Simulation summary

Q: What does DFT-r2SCAN give for FrCsAgInCl₆ in F4̄3m (remark: without LO-TO splitting)?
A: The top optical phonon is 279 cm-1.

Q: What does DFT-HSE06 give for Ag₂NaInBr₄ in P2/m (at the lattice parameters of K₂NaInBr₄) (remark: without LO-TO splitting)?
A: The top optical phonon is 153 cm-1.

Task: estimate the DFT-HSE06 result for CoTe₅ in P2/m (at 2 GPa) (remark: without LO-TO splitting).
Answer: top optical phonon 241 cm-1

Experimentally, unstrained GeO2 (P3121) has a highest zone-centre phonon of 960 cm⁻¹ (Raman).
Q: What does DFT-HSE06 give for hexagonal GeO₂ (biaxial ε∥ = -1.5%, (0001) plane) (remark: without LO-TO splitting)?
A: The top optical phonon is 969 cm-1.

Task: estimate the DFT-HSE06 result for Nb₂PtPd in P4/mmm (remark: without LO-TO splitting).
Answer: top optical phonon 246 cm-1

Q: What does DFT-r2SCAN give for Al₆As₅Sb in P3m1 (biaxial ε∥ = -1.5%, (0001) plane) (remark: without LO-TO splitting)?
A: The top optical phonon is 399 cm-1.

Q: What does DFT-r2SCAN give for Sc₄In₂GaN₇ in R3m (remark: without LO-TO splitting)?
A: The top optical phonon is 665 cm-1.

As measured, HfSiO4 (I41/amd) has a highest zone-centre phonon of 1022 cm⁻¹ (powder, Raman spectroscopy).
Q: What does r²SCAN+D3(BJ)-ATM give for HfSiO₄ in P4/nbm (remark: without LO-TO splitting)?
A: The top optical phonon is 926 cm-1.

Q: What does DFT-r2SCAN give for TaNbRu4Cu2 in I4/mmm (remark: without LO-TO splitting)?
A: The top optical phonon is 246 cm-1.

In the lab, unstrained CdTe (F-43m) shows a highest zone-centre phonon of 141 cm⁻¹ (Raman scattering).
Task: estimate the bond-order (force field) result for wurtzite CdTe in P6₃mc (+0.5% uniaxial deformation along [0001]) (remark: without LO-TO splitting).
Answer: top optical phonon 184 cm-1

Task: estimate the PET-OMAD-S (machine-learned potential) result for AuIrSe₂ in R3̄m (remark: without LO-TO splitting).
Answer: top optical phonon 282 cm-1

Q: What does PET-OMAD-S (machine-learned potential) give for CsKS in P4₂/mmc (remark: without LO-TO splitting)?
A: The top optical phonon is 173 cm-1.

Task: estimate the DFT-r2SCAN result for ScAlN₂ in I4₁/amd (remark: without LO-TO splitting).
Answer: top optical phonon 654 cm-1

Q: What does PET-OMat-S (machine-learned potential) give for LuRhAu₂ in P4/mmm (at the lattice parameters of ScRhAu₂) (remark: without LO-TO splitting)?
A: The top optical phonon is 176 cm-1.

Task: estimate the DFT-PBEsol result for KIF₂ in P6₃/mmc (biaxial ε∥ = +3%, (101̄0) plane) (remark: without LO-TO splitting).
Answer: top optical phonon 459 cm-1

Q: What does DFT-r2SCAN give for Cu₄SSeTe₂ in P3m1 (remark: without LO-TO splitting)?
A: The top optical phonon is 269 cm-1.

Q: What does DFT-PBEsol give for Mg₂Cd₃ZnS₆ in P4̄m2 (remark: without LO-TO splitting)?
A: The top optical phonon is 391 cm-1.

Task: estimate the DFT-PBEsol result for TaVIr₆Al₄ in I4/mmm (-1.2% uniaxial deformation along [001]) (remark: without LO-TO splitting).
Answer: top optical phonon 408 cm-1

Task: estimate the DFT-PBEsol result for AuNiIn in F4̄3m (remark: without LO-TO splitting).
Answer: top optical phonon 172 cm-1

Task: estimate the PET-OMAD-S (machine-learned potential) result for Ti₂TaMo₃ in Cmmm (+2% uniaxial deformation along [100]) (remark: without LO-TO splitting).
Answer: top optical phonon 271 cm-1

Q: What does DFT-r2SCAN give for InAl₃P₂As₂ in R3m (biaxial ε∥ = -1%, (0001) plane) (remark: without LO-TO splitting)?
A: The top optical phonon is 458 cm-1.

Q: What does PET-OMat-S (machine-learned potential) give for La2TaNb3Ru4 in C222 (remark: without LO-TO splitting)?
A: The top optical phonon is 251 cm-1.

Task: estimate the PET-OMAD-S (machine-learned potential) result for MgHgS2 in P-4m2 (remark: without LO-TO splitting).
Answer: top optical phonon 346 cm-1

Task: estimate the SevenNet-0 (machine-learned potential) result for La₆Al₂O in Fm3̄m (remark: without LO-TO splitting).
Answer: top optical phonon 129 cm-1